DFT results

compound; symmetry; case; measured; theory; remark; result
Bi2GeTe4; -; two-dimensional crystal; -; HSE06@PBE; doubtful; ionisation energy 4.8 eV
ordered MgTe0.25Se0.75; R3m, rhombohedral; As_Se defect (site 1 of 3), ε_biaxial = -3%, strain plane (0001) in the ordered-cell basis, doping level 1/12; -; DFT (PBE); doubtful: the moment doesn't fit the electron count, so bands are partly filled on this k-mesh; "total spin magnetic moment of the cell 0.556 Bohr magnetons; maximum spin magnetic moment on a single atom 0.140 Bohr magnetons"
TiSiO4; P2; F substituting for O (site 2 of 6), 1 in 24; -; DFT-LDA; doubtful; "total spin magnetic moment of the cell 0.000 Bohr magnetons; maximum spin magnetic moment on a single atom 0.000 Bohr magnetons"
half-Heusler NiSbSc; -; neutral Sb_Sc defect, 48-atom supercell, referenced to the pure elements; -; DFT (PBEsol); -; formation energy E_f 3.2 eV
Sc3Sb2AsSe3Te6; -; sheet; -; DFT (PBE); doubtful; E_vac − E_CBM 5.0 eV
3R-tungsten disulphide; -; two-dimensional crystal, 2 monolayers; WS2 (3-layer polytype, R3m): optical gap 1.7 eV (nanostructure, 2 layers, photoluminescence); DFT-LDA; -; theoretical bandgap 1.3 eV
chalcopyrite AGS; -; neutral V_Ga defect, 32-atom supercell, referenced to the pure elements; -; PBEsol+D3(BJ); doubtful: it includes the strain energy of another functional's geometry; formation energy E_f 4.7 eV
MoAlB MAB phase; Cmcm; (001) surface, 6.2 Å film; -; r²SCAN+rVV10; -; WF 4.5 eV
AsKMg2S; I-4m2, tetragonal; -; -; DFT (PBE); -; "a-axis length 4.550 Å; c-axis lattice parameter 14.47 Å; ρ 2.159 g/cm3; mean NN distance 2.587 Å; K–neighbour distance averaged over the 4 closest atoms 3.217 Å"
BaO6SnSrZr; Pmmm, orthorhombic; -; -; mBJ; -; electron band mass 0.40 mₑ
InSe4Ta4Te4; F-43m, cubic; -; -; r2SCAN meta-GGA; -; "a-axis length 11.12 Å; ρ 8.033 g/cm3; mean NN distance 2.609 Å; shortest interatomic distance d_min 2.550 Å"
ordered In0.5Ga0.5As0.5Sb0.5; Pmm2, orthorhombic; neutral Sb_As defect, 32-atom supercell, referenced to the pure elements; -; DFT (PBEsol); -; formation energy E_f 0.3 eV
ordered Sn0.5Ge0.5O; -; two-dimensional crystal; -; r2SCAN meta-GGA; -; electron band mass 0.57 mₑ
ordered In0.5Al0.5P0.5Sb0.5; R3m, rhombohedral; (11-20)-oriented surface, t_film = 4.2 Å; -; DFT (PBEsol); -; E_vac − E_CBM 3.7 eV
nickel (Ni); Fm-3m, cubic; (110)-oriented surface, t_film = 8.7 Å; -; DFT (PBE); -; net magnetic moment μ 0.7 μ_B/atom
alpha-germanium monoselenide; -; two-dimensional crystal, 3 monolayers; -; rev-vdW-DF2; -; energy of cleavage 0.5 J/m^2
zinc-blende gallium(III) phosphide; -; -; volume 20.24 Å³/atom (diffraction); PBE+D3(BJ); -; average volume per atom 21 Å³/atom
B2Ga4P5Sb; P3m1, trigonal; neutral V_Ga defect (site 1 of 4), 36-atom supercell, referenced to the pure elements; -; PET-OMAD-S (machine-learned potential); -; formation energy E_f 2.3 eV
CdMnS2; R3m, rhombohedral; -; -; HSE06 hybrid DFT; not the ground state; maximum spin magnetic moment on a single atom 4.499 Bohr magnetons
R-niobia; C2/m, monoclinic; (100)-oriented surface, t_film = 19.4 Å; Nb2O5 (phase not stated): ionisation energy 7.79 eV; revPBE; -; ionisation energy 5.5 eV
CaMnSi; P4/nmm, tetragonal; (100)-oriented surface, t_film = 7.9 Å; -; RPBE; doubtful: it includes the strain energy of another functional's geometry; specific surface energy 1.2 J/m^2
alpha-cristobalite-like carbon dioxide; -; -; -; DFT (PBEsol); -; ΔE_f -1.0 eV per atom
CsCl-type AuY; -; neutral V_Y defect, 32 atoms/cell; -; DFT (PBEsol); -; "average nearest-neighbor outward relaxation at the defect site 0.184 Å; maximum displacement of a host atom from its unrelaxed position 0.202 Å"
NaLiTaNbO6; R3; -; -; MACE-MPA-0 (machine-learned potential); doubtful: the cell and its end members may not have kept one structure; mixing energy relative to NaLiNb2O6 and NaLiTa2O6 in the R3 structure -3.466 meV per atom
MoS4Ta; P-6m2, hexagonal; As_S defect (next to 3 Ta), with 25% arsenic; -; DFT (PBE); -; near-Fermi-level density of states (DOS, window half-width ≈ 0.4 eV) 0.275 states/eV per atom
ordered Hf0.8Ti0.2S2; P-1, triclinic; neutral V_S defect (site 2 of 5), 30-atom supercell, referenced to the pure elements; -; MACE-MPA-0 (machine-learned potential); doubtful: it includes the strain energy of another functional's geometry; formation energy E_f 2.7 eV
chalcopyrite copper indium sulfide; -; (110)-oriented surface, t_film = 9.7 Å; -; DFT (PBEsol); -; specific surface energy 0.5 J/m^2
W; -; (001) film, about 14 Å thick, with Nb for the outermost W; -; DFT (PBE); -; WF 3.3 eV
CGe5Si6; Pmm2, orthorhombic; neutral V_C defect, 48-atom supercell, referenced to the pure elements; -; DFT-LDA; -; formation energy E_f 0.4 eV
ordered Hf0.5Zr0.5B2; Immm, orthorhombic; -; -; revTPSS; -; theoretical bandgap 0.0 eV
AgInS2; Pna21; (010) surface, 8.2 Å film; -; DFT (PBEsol); -; ionisation energy 5.9 eV
GeSiN2O; P21; Al substituting for Si, 1 in 6; -; DFT (PBEsol); -; "a-axis length 5.410 Å; b 5.029 Å; c-axis lattice parameter 5.434 Å; average distance from the dopant site to its 4 nearest neighbors 1.819 Å; atomic volume change ΔΩ/Ω_0 2.248 %"